Calculations on orthorhombic barium chloride (Pnma) with r2SCAN yield an atomic volume of 29.6 Å³ per atom. In the lab, BaCl2 (Pnma) shows a volume of 29.24 Å³/atom (diffraction).
With r2SCAN, we obtain for AlCuS4Zn2 (I-42m) a compression modulus of 83 GPa.
With r2SCAN, we obtain for BBrN2Sr2 (R-3m) a G-modulus of 17.5 GPa and a tensile modulus of 47 GPa.
Calculations on AlNY3 (Pm-3m) with r2SCAN yield a ρ_calc of 4.71 g/cc, a ΔE vs. competing phases of -74 meV/atom, an atomization energy per atom of 5.21 eV/atom and an electronic density of states at the Fermi level N(EF) of 0.40 per eV per atom.
With r²SCAN+rVV10, we obtain for Hg4S3Se (Pmn21) an E_form of -0.20 eV/atom.
Calculations on As2Ca2Mg2O (I4/mmm) with HSE06 yield a calculated smallest direct band-gap energy Eg,dir of 1.77 eV.
Calculations on InNaSe2 (R-3m) with r2SCAN yield a compression modulus of 44 GPa.
Calculations on HfV2Ga4 (I4/mmm) with r2SCAN yield a G-modulus of 94 GPa and a tensile modulus of 228 GPa.
Calculations on Al2CTa3 (P4132) with r2SCAN yield an atomic volume of 14.7 Å³ per atom.
With r2SCAN, we obtain for the Mo2O6Sc(110) surface (P42/mnm) a γ_surf of 0.94 J m-2.
With HSE06, we obtain for CuAlSeS (Pmm2) a calculated Eg of 2.26 eV.
Calculations on O4ScV2 (I41/amd) with r2SCAN yield a ρ_calc of 4.45 g/cc, a ΔE vs. competing phases of 34 meV/atom, an atomization energy per atom of 6.48 eV/atom and an electronic density of states at the Fermi level N(EF) of 0.15 per eV per atom.
Calculations on Os3ReSc2 (P63/mmc) with the RPA on the bulk modulus (on r²SCAN's orbitals) yield a bulk modulus K calculated within the RPA of 246 GPa.
Calculations on MnO6Ti2Zn (R3) with HSE06 yield a largest local moment of 4.17 μB, a μ0M of 0.00 T and a magnetic energy difference ΔE = E_other − EFM (lowest-energy other order) of -3 meV per magnetic atom.
Calculations on As4Cd3Rb2Sn (Cm) with r²SCAN+rVV10 yield a ρ_calc of 5.34 g/cc, a ΔE vs. competing phases of -7 meV/atom, an atomization energy per atom of 2.55 eV/atom and an electronic density of states at the Fermi level N(EF) of 0.08 per eV per atom.
Calculations on Co2P (P-6) with r2SCAN yield a ρ_calc of 7.77 g/cc, a ΔE vs. competing phases of 59 meV/atom, an atomization energy per atom of 4.68 eV/atom and an electronic density of states at the Fermi level N(EF) of 0.16 per eV per atom. In experiments on Co2P (Pnma), the density is 7.55 g/cm³ (theoretical density).